Simulation summary

* CuGaF5 (Immm): r2SCAN meta-GGA mean atomic volume 12.3 Å³/atom
* MgMnCrS4 (C2/c, no. 15): r2SCAN meta-GGA mean atomic volume 19.1 Å³/atom
* Mg3NpZr2N6 (C2/m): r2SCAN meta-GGA mean atomic volume 12.1 Å³/atom
* Y(SH)2I (P21/m, no. 11): r²SCAN+rVV10 mean atomic volume 20.6 Å³/atom
* bismuth monophosphide (C2/m, no. 12): r²SCAN+rVV10 mean atomic volume 27.1 Å³/atom
* C22H14Cl2O (Pc, no. 7): r²SCAN+rVV10 mean atomic volume 10.5 Å³/atom
* Sr6Bi2NS (Fm-3m, no. 225): r²SCAN+rVV10 mean atomic volume 31.7 Å³/atom
* Pd2PtGa (P4/mbm): r2SCAN meta-GGA mean atomic volume 14.8 Å³/atom
* Cu5ZnGa2 (P4/mmm, no. 123): r2SCAN meta-GGA mean atomic volume 12.4 Å³/atom
* Ta2RhSe6 (C2/m): r²SCAN+rVV10 mean atomic volume 22.3 Å³/atom
* In2Po3 (Imm2): r²SCAN+rVV10 mean atomic volume 38.4 Å³/atom
* W2MoNiB3 (Cmcm, no. 63): r2SCAN meta-GGA mean atomic volume 10.2 Å³/atom
* scheelite-type terbium chromate(V): r²SCAN+U mean atomic volume 11.8 Å³/atom; vs lab value: TbCrO4 (I41/amd): volume = 13.44 Å³/atom (diffraction)
* Fe3PdAs8 (P2/m, no. 10): r2SCAN meta-GGA mean atomic volume 16.1 Å³/atom
* K4Zn2GeSi (Amm2, no. 38): r2SCAN meta-GGA mean atomic volume 30.7 Å³/atom
* Sr5B4TeO14 (P4/mnc): r2SCAN meta-GGA mean atomic volume 12.6 Å³/atom; vs lab value: volume = 12.52 Å³/atom (293 K, diffraction)
* Sr2PdAgN (P4/mmm, no. 123): r2SCAN meta-GGA mean atomic volume 22.5 Å³/atom
* Hf3TiFe8 (R3m): r2SCAN meta-GGA mean atomic volume 14.2 Å³/atom
* AgPbZnCl5 (C2/c, no. 15): r²SCAN+rVV10 mean atomic volume 27.6 Å³/atom
* CsRb2PuF6 (P21/c, no. 14): r2SCAN meta-GGA mean atomic volume 23.1 Å³/atom
* La2Pd3GeSi4 (P-4m2, no. 115): r2SCAN meta-GGA mean atomic volume 18.6 Å³/atom
* TlGaOSe (Pca21, no. 29): r²SCAN+rVV10 mean atomic volume 22.0 Å³/atom
* Mg2RuIn (Imm2, no. 44): r2SCAN meta-GGA mean atomic volume 17.5 Å³/atom
* YPd4In2Al (R-3m, no. 166): r2SCAN meta-GGA mean atomic volume 17.8 Å³/atom